Calculations on Pd₂GeSi(001) (space group P2₁/m) (film thickness 12.6 Å) with DFT-PBE yield an average DOS within approximately ±0.2 eV of the Fermi level of 0.425 states/eV per atom. With SevenNet-l3i5 (machine-learned potential), we obtain for TiHfSi₄ (space group F222) a bulk modulus B of 149 GPa. Calculations on NiCoSi₄(112̄0) (space group R3̄m) (film thickness 7.6 Å) with DFT (LDA) (remark: doubtful) yield an average DOS within approximately ±0.2 eV of the Fermi level of 0.383 states/eV per atom. Calculations on an arsenic atom occupying a tellurium lattice site (site 1 of 2) in MoSeTe (space group Pmn2₁) (12.5% As substitution) with MS2 yield an average DOS within approximately ±0.4 eV of the Fermi level of 0.314 states/eV per atom. Calculations on MoSi2-type AlAu₂ with vdW-DF-cx yield an average DOS within approximately ±0.2 eV of the Fermi level of 0.229 states/eV per atom and an average Fermi velocity of 11.89 10⁵ m/s. Calculations on InAl3Ga2N6 (space group Cm) with MACE-MPA-0 (machine-learned potential) yield an enthalpy of mixing ΔH_mix from the Cm end members InGa₅N₆ and InAl₅N₆ of 0.313 meV/atom. Calculations on the (10-10) surface of nickeline (NiAs) (space group P63/mmc) (12.6 Å film) with DFT-PBE yield an average DOS within approximately ±0.2 eV of the Fermi level of 0.634 states/eV per atom. With rSCAN, we obtain for W₂GeSi₃(010) (space group Amm2) (film thickness 4.6 Å) (remark: doubtful) an average DOS within approximately ±0.2 eV of the Fermi level of 0.700 states/eV per atom. Calculations on Cd substituting for Al in GaAlNAs (space group P3m1) (under -1% of biaxial strain in the (0001) plane (on the ordered crystal's own axes), 1 in 9) with revTPSS yield an average DOS within approximately ±0.4 eV of the Fermi level of 0.164 states/eV per atom. Calculations on a sheet of H2CrO2 (space group Cmc21) (2 layers) with vdW-DF-cx (remark: not the ground state) yield an electron affinity χ of 2.11 eV. Calculations on Ni₃Fe₆RuIr₂ (space group Cmmm) with DFT-PBEsol yield a largest atomic spin magnetic moment of 2.374 Bohr magnetons. Calculations on a (110) film of CdSe (about 9 Å thick, with Te for the outermost Se) with DFT-PBE yield an electron affinity χ of 4.02 eV. Calculations on a neutral molybdenum-on-hafnium antisite in Mo₄ZrHf (space group F4̄3m) (cell size N_atoms = 24) with DFT-PBE yield a mean outward relaxation of the nearest neighbours around the defect of -0.015 Å and a maximum atomic displacement in the host lattice of 0.018 Å. With DFT-PBE, we obtain for an antimony atom occupying a tellurium lattice site (site 1 of 2) in Cd₅SSe₂Te₂ (space group R3m) (25% Sb substitution) a unit-cell edge length a of 4.428 Å, a length of lattice vector c of 55.39 Å, a ⟨d⟩ from the doped site to its 4 NNs of 2.858 Å and an atomic volume change ΔΩ/Ω_0 of -0.465 %. Calculations on In₃PAsSb(010) (space group Imm2) (film thickness 8.9 Å) with DFT (r2SCAN) yield a calculated band-gap energy of 0.91 eV. Calculations on PbHfSi₄N₈ (space group R3m) with PET-MAD-S 1.6 (machine-learned potential) yield a Voigt–Reuss–Hill shear modulus of 96.29 GPa, a Young's modulus (Voigt–Reuss–Hill average) of 243.3 GPa, an elastic modulus C11 of 398.5 GPa, an elastic modulus C12 of 165.4 GPa, an elastic modulus C13 of 84.72 GPa and an elastic modulus C33 of 199.8 GPa. With PET-MAD-S 1.6+D3(BJ) (machine-learned potential), we obtain for Cs7RbPb2Cl12 (space group R32) a Voigt–Reuss–Hill shear modulus of 8.88 GPa, a Young's modulus (Voigt–Reuss–Hill average) of 22.50 GPa, a max. Γ phonon freq. (computed cell) of 204.7 cm-1, an enthalpy of mixing ΔH_mix from the R3̄c end members Cs₄PbCl₆ and Rb₄PbCl₆ of -3.547 meV/atom, a Poisson's ratio (Voigt–Reuss–Hill average) of 0.266 and a polycrystalline longitudinal elastic wave velocity v_l of 2.708 km/s. Calculations on a 2D sheet of Si₃AsP₂ with PET-OMAD-S (machine-learned potential) yield a heat of formation of -0.10 eV per atom. With DFT-PBE, we obtain for Heusler SnMnNi₂ a magnetic moment of 1.02 Bohr magnetons per atom. As measured, SnMnNi2 (Fm-3m) has a saturation moment per atom of 1.05 μB (L21, spontaneous magnetisation at 4.2 or 5 K). Calculations on the (010) surface of PtPdSi2 (space group Pmc21) (12.2 Å film) with DFT (LDA) yield an average DOS within approximately ±0.2 eV of the Fermi level of 0.448 states/eV per atom. With DFT-PBE, we obtain for a neutral indium vacancy defect (next to 2 As and 2 P) in In₃P₂As (space group Cm) (cell size N_atoms = 30) (remark: doubtful: the moment doesn't fit the electron count, so bands are partly filled on this k-mesh) a cell spin magnetic moment of 1.245 Bohr magnetons and a largest atomic spin magnetic moment of 0.151 Bohr magnetons. Calculations on V₃Ta₂CN₄(110) (space group I4/mmm) (film thickness 6.3 Å) with DFT (r2SCAN) yield a work function Φ of 3.20 eV. With DFT-PBEsol, we obtain for Au substituting for Mg in eta-MgZn2 (space group P63/mmc) (1 in 12) (remark: doubtful) a ΔE_sub of -0.04 eV. Calculations on SiAl₇ (space group P4/mmm) with DFT-PBEsol (remark: doubtful) yield an average DOS within approximately ±0.4 eV of the Fermi level of 0.368 states/eV per atom. With DFT-PBEsol, we obtain for RuCoSi2 (space group P4/mmm) a heat of formation of -0.58 eV per atom. With HSEsol, we obtain for CuPt-ordered AlInP₂ a calculated band-gap energy of 1.99 eV. In experiments on In0.5Al0.5P (zincblende random alloy, F-43m), the smallest direct gap is 2.6 eV (film, low-temperature optical absorption). With DFT (r2SCAN), we obtain for SnNiAuIn (space group P3m1) an average DOS within approximately ±0.2 eV of the Fermi level of 0.474 states/eV per atom and an average Fermi velocity of 8.035 10⁵ m/s. With DFT-PBE, we obtain for ScYGeSiO₇ (space group P1) a heat of formation of -2.89 eV per atom. Calculations on a film with its surfaces parallel to the (112̄0) planes of CrNaSe₂ (roughly 8 angstroms thick, using the ordered phase's crystallographic axes, outermost sodium atoms replaced by mercury) with hybrid DFT (HSE06) yield a largest atomic spin magnetic moment of 3.288 Bohr magnetons. With DFT (LDA), we obtain for Ni₃Co₂Fe(100) (space group C2/m) (film thickness 8.0 Å) a magnetic moment of 1.32 Bohr magnetons per atom. Calculations on ZnMgO₂(112̄0) (space group R3̄m) (film thickness 7.5 Å) with DFT (r2SCAN) yield an electron affinity χ of 3.65 eV. With PBE+D3, we obtain for Ga₂AlInO₆ (space group R3) (remark: doubtful: it includes the strain energy of another functional's geometry) an enthalpy of mixing ΔH_mix from the R3 end members InGa₃O₆ and InAl₃O₆ of 2.946 meV/atom.